First-principles data

With DFT-r2SCAN, we obtain for orthorhombic BaPd2Zn2 (space group Fddd) a states at the Fermi level of 0.39 per eV per atom.
Calculations on tetragonal AcNaO4Ti (space group P4/nmm) with r2SCAN shifted to the HSE06 gap yield a refractive index at long wavelengths of 1.99, an electronic permittivity of 3.95, a refractive index at 589 nm of 2.03, a birefringence at long wavelengths of 0.037, a birefringence at 589 nm of 0.033 and a Abbe number of 33.
Calculations on rhombohedral P2TiY (space group R-3m) with DFT-r2SCAN yield a colour CIELAB (L*) of 69, a colour CIELAB (a*) of 1, a colour CIELAB (b*) of -3 and a colour CIELAB (C*) of 3.
With DFT-r2SCAN, we obtain for hexagonal Fe3GeMg2 (space group P63/mmc) a volume of 15 Å³ per atom.
With DFT-r2SCAN, we obtain for hexagonal Ba4Ga5Zn3 (space group P-6m2) a log moment slope with log volume of -0.04 and a hydrostatic bulk modulus of 38.4 GPa.
Calculations on cubic GaI3La3 (space group I4132) with r2SCAN+rVV10 yield a plasma frequency of 1.57 eV, a rms Fermi velocity of 2.71 ×10⁵ m/s and a resistivity times mean free path of 57.8 ×10⁻¹⁶ Ω m².
Calculations on the Mössbauer signal from 121Sb nuclei in trigonal CsI6SbSn (space group P312) with r2SCAN+rVV10 yield an isomer shift against InSb (Sb) of -8.58 mm/s, a quadrupole coupling (Sb) of 0.16 mm/s, a field gradient Vzz (Sb) of -0.38 ×10²¹ V/m² and a field gradient's asymmetry (Sb) of 0.00.
Calculations on Hf2Rh2SbAs (space group Pm) with r2SCAN shifted to the HSE06 gap yield a refractive index at long wavelengths of 3.82, an electronic permittivity of 14.6, a refractive index at 589 nm of 4.45, a birefringence at long wavelengths of 0.004, a birefringence at 589 nm of 0.007 and an onset of direct absorption at 1 per μm of 1.38 eV.
Calculations on monoclinic Ca2CoFe3O12Sr2 (space group Pm) with r2SCAN+U yield a formation energy of -2.1 eV per atom.
With DFT-r2SCAN, we obtain for Sr2PdAu4Ge3 (space group P-4m2) a reflectance (450 nm) of 58 %, a reflectance (550 nm) of 52 %, a reflectance (633 nm) of 52 % and a reflectance (650 nm) of 51 %.
With DFT-r2SCAN, we obtain for NbVGaC (space group P-3m1) a field gradient Vzz (Nb) of 4.57 ×10²¹ V/m², a field gradient's asymmetry (Nb) of 0.00, a quadrupole coupling size (Nb) of 35.4 MHz, a highest NQR line (Nb) of 5.90 MHz, a field gradient Vzz (V) of 0.53 ×10²¹ V/m² and a field gradient's asymmetry (V) of 0.00.
Calculations on tetragonal As2FeO4 (space group P42/mbc) with r2SCAN+U yield a formation energy of -1.4 eV per atom.
Calculations on NbAsO4 (space group P21) with DFT-r2SCAN yield a nearest neighbours (As–O) of 1.78 Å and a nearest neighbours (Nb–O) of 1.82 Å.
Calculations on tetragonal AlCa2Pd3Si4 (space group P-4m2) with DFT-r2SCAN yield a mean Bader basin volume (Ca) of 13.2 Å³, a mean Bader basin volume (Pd) of 22.0 Å³, a mean Bader basin volume (Al) of 8.0 Å³ and a mean Bader basin volume (Si) of 18.8 Å³.
With DFT-r2SCAN, we obtain for tetragonal MnMoPd4 (space group P4/mmm) an electrons per atom (filled shells, Mo 4d) of 5.1, a band centre from the Fermi level (filled shells, Mo 4d) of -2.73 eV, an electrons per atom (filled shells, Mn 3d) of 5.4, a band centre from the Fermi level (filled shells, Mn 3d) of -3.31 eV, an electrons per atom (filled shells, Pd 4d) of 9.3 and a band centre from the Fermi level (filled shells, Pd 4d) of -3.11 eV.
With DFT-r2SCAN, we obtain for tetragonal Al6CaNi (space group P4/mmm) a mean interband ε2 from 800 to 2500 nm of 25.
Calculations on TlNiMo2O8 (space group P-3m1) with r2SCAN+U yield a calculated band gap of 0.2 eV.
Calculations on cubic PRh6Sc2 (space group Fm-3m) with DFT-r2SCAN yield a states at the Fermi level per eV per atom of its element (Sc 3d) of 0.19, a states at the Fermi level per eV per atom of its element (Rh 4d) of 1.02 and a states at the Fermi level per eV per atom of its element (P 3p) of 0.11.
Calculations on La2Cu7In3 (space group P2/m) with DFT-r2SCAN yield a volume of 18 Å³ per atom.
With DFT-r2SCAN, we obtain for tetragonal Pt5SiY (space group P4/mmm) an interband ε2 (0.5 eV) of 5.9, an interband ε2 (0.75 eV) of 15, an interband ε2 (1 eV) of 19, an interband ε2 (1.25 eV) of 22, an interband ε2 (1.5 eV) of 26 and an interband ε2 (2 eV) of 29.
With r2SCAN shifted to the HSE06 gap, we obtain for trigonal Cs2CmF6 (space group P-3m1) a refractive index at 589 nm (across c) of 1.59 and a refractive index at 589 nm (along c) of 1.56.
Calculations on Y3Mg3RhCuAl (space group P-6) with DFT-r2SCAN yield an absorption of a small sphere in water (400 to 700 nm) of 21 μm²/μm³ and an absorption of a small sphere in water (700 to 1350 nm) of 5.3 μm²/μm³.
With DFT-r2SCAN, we obtain for orthorhombic Ba2Ca9Sr3 (space group Immm) an electrons per atom (filled shells, Ba 5p) of 6.0 and a band centre from the Fermi level (filled shells, Ba 5p) of -14.61 eV.
Calculations on orthorhombic In7LaNi5 (space group Imm2) with DFT-r2SCAN yield a calculated band gap of 0.0 eV.
Calculations on Nb3V (space group Fm-3m) with DFT-r2SCAN yield a plasma frequency of 4.21 eV, a rms Fermi velocity of 3.66 ×10⁵ m/s and a resistivity times mean free path of 11.3 ×10⁻¹⁶ Ω m².
With DFT-HSE06, we obtain for KLiMn(CO3)(PO4) (space group P21) a calculated band gap of 3.6 eV.
With HSE06 with spin–orbit coupling, we obtain for CuSi2P3 (space group Imm2) a mean electron effective mass of 0.37 electron masses.
Calculations on monoclinic GeLi4O6Tc (space group C2) with DFT-r2SCAN yield a field gradient Vzz (Ge) of -0.71 ×10²¹ V/m², a field gradient's asymmetry (Ge) of 0.94, a quadrupole coupling size (Ge) of 3.36 MHz, a highest NQR line (Ge) of 0.517 MHz, a field gradient Vzz (Tc) of 3.25 ×10²¹ V/m² and a field gradient's asymmetry (Tc) of 0.07.
Calculations on orthorhombic AgLi3Se2 (space group Ibam) with r2SCAN shifted to the HSE06 gap yield a refractive index at long wavelengths of 2.24, an electronic permittivity of 5.03, a refractive index at 589 nm of 2.37, a birefringence at long wavelengths of 0.041, a birefringence at 589 nm of 0.032 and a Abbe number of 13.
Calculations on tetragonal H7Rb3Si (space group P4/mbm) with r2SCAN shifted to the HSE06 gap yield an onset of direct absorption at 1 per μm of 4.33 eV, a calculated onset above band gap of 0.45 eV, an onset of direct absorption at 10 per μm of 5.03 eV, a direct absorption at 589 nm of 0.00 per μm and an efficiency of an ideal solar cell 0.5 μm thick by direct absorption of 0.0 %.
Measurements on NO2SrTa (alloy, I4/mcm) find a band gap of 2.16 eV (diffuse reflectance). With DFT-HSE06, we obtain for monoclinic NO2SrTa (space group Cc) a calculated band gap of 2.3 eV.
Calculations on monoclinic Mn6(PO4)4·H2O (space group Cc) with r2SCAN+U yield a hole mass (along b) of 5.6 m_e and a hole mass (at 5° from the normal to the bc plane) of 15 m_e.